| Formula | Symmetry | Case | Functional | Remark | Result | observed |
|---|---|---|---|---|---|---|
| cubic BaFeO3 | Pm-3m, #221 | - | DFT (PBEsol) | - | V/N 12 A^3/atom | BaFeO3 (R3m): volume = 13.08 Å³/atom (293 K, diffraction) |
| Ta2MoN3 | P3, #143 | - | DFT (PBEsol) | - | V/N 11 A^3/atom | - |
| CaF2 | Pmc2_1, #26 | - | DFT (r2SCAN) | - | calculated min. direct gap 7.393 eV | CaF2 (fluorite, Fm-3m): smallest direct gap = 11.7 eV (single crystal, Γ15-Γ1 interband transition, above exciton peak, reflection spectra) |
| Li2TaNbO6 | Amm2, #38 | - | DFT (PBE) | - | maximum first-shell Li–neighbour separation r_max 2.056 Å | - |
| Si3Ge3N8 | Pm | - | DFT (PBE) | - | direction-averaged hole mass m_h (harmonic mean) 1.225 mₑ | - |
| ZrGeO4 | Cmmm, #65 | - | DFT (PBEsol) | - | bulk modulus 218 GPa | ZrGeO4 (I41/a): bulk modulus = 238 GPa (high-pressure angle-dispersive powder X-ray diffraction) |
| Ba3SnTi2O9 | P4/mmm, #123 | - | MACE-MPA-0 (machine-learned potential) | without LO-TO splitting | top zone-centre optical mode 653 cm⁻¹ | - |
| In5AlP6 | P3m1, #156 | - | DFT (PBE) | - | CBM effective mass 0.06 mₑ | - |
| PdCuSnBi | Pmm2, #25 | - | PET-OMat-S (machine-learned potential) | - | formation energy from the elements -0.2 eV per atom | - |
| BaSrHf2O6 | P4/mmm, #123 | - | DFT (PBEsol) | - | V/N 14 A^3/atom | - |
| HgZnTe2 | P3m1 | on the lattice of CdZnTe2 | DFT (PBEsol) | - | lowest ω_opt(Γ) (< 0 if imaginary) 23.56 cm⁻¹ | - |
| Na3VP2 | Ibam | - | DFT (PBE) | - | maximum atom-resolved spin moment 0.180 μ_B | - |
| 2H-WSe2 | - | -1.5% biaxial strain in the (0001) plane | GFN1-xTB (tight binding) | - | calculated min. direct gap 2.077 eV | unstrained WSe2 (2H, P63/mmc): smallest direct gap = 1.73 eV |
| MgAl2SiO6 | P-3m1 | - | PBE+D3(BJ) | - | length of lattice vector a 2.902 Å; length of lattice vector c 13.93 Å; ρ 3.308 g/cm³; mean nearest-neighbor separation 1.803 Å; smallest first-neighbour distance of aluminum 1.694 Å; maximum first-shell Al–neighbour separation r_max 1.791 Å | - |
| CdZnO2 | R3m | -0.5% biaxial strain in the (11-20) plane | SevenNet-l3i5+D3(BJ) (machine-learned potential) | - | V/N 14 A^3/atom | - |
| BaCaTi2O6 | Amm2, #38 | +2% biaxial strain in the (001) plane, other dimensions held | DFT (PBE) | - | direction-averaged hole mass m_h (harmonic mean) 1.375 mₑ; ΔE vs. the undeformed cell 9.810 meV atom⁻¹; mean in-plane stress (negative in compression) 6.287 GPa | - |
| fcc Ag | - | - | DFT (r2SCAN) | - | electronic density of states near the Fermi level (within about 0.2 eV) 0.249 states/eV per atom; ⟨v_F⟩ 14.98 10⁵ m/s | - |
| ordered In1.5Ga0.5O3 | R-3, #148 | R-3 order with 12% unlike pairs | DFT (PBEsol) | - | ΔE relative to the R3 configuration 8.020 meV atom⁻¹ | - |
| LiH | Fm-3m, #225 | -3% biaxial strain in the (111) plane | MACE-MPA-0+D3(BJ) (machine-learned potential) | - | V/N 7 A^3/atom | unstrained LiH (Fm-3m): volume = 8.45 Å³/atom (diffraction) |
| Cs2AgInCl6 double perovskite | - | +2% uniaxial strain along [111] | DFT (PBEsol) | - | length of lattice vector a 10.40 Å; ρ 4.137 g/cm³; mean nearest-neighbor separation 2.771 Å; smallest first-neighbour distance of silver 2.667 Å; maximum first-shell Ag–neighbour separation r_max 2.667 Å; mean transverse normal strain -0.667 % | unstrained Cs2AgInCl6 (cubic double perovskite (elpasolite), Fm-3m): a = 10.481 Å (powder XRD) |
| ordered In0.75Ga0.25P | Cmmm, #65 | - | DFT (r2SCAN) | without LO-TO splitting | top zone-centre optical mode 290 cm⁻¹ | - |
| Pb2HfZrO6 | Fm-3m, #225 | - | DFT (PBEsol) | - | formation energy from the elements -2.5 eV per atom | - |
| InBP2 | P-3m1, #164 | on the lattice of ScBP2 | rev-vdW-DF2 | - | electronic density of states near the Fermi level (within about 0.2 eV) 0.346 states/eV per atom | - |
| B2 TiCo | - | - | DFT (PBEsol) | - | net magnetic moment μ 0.4 μB/atom | - |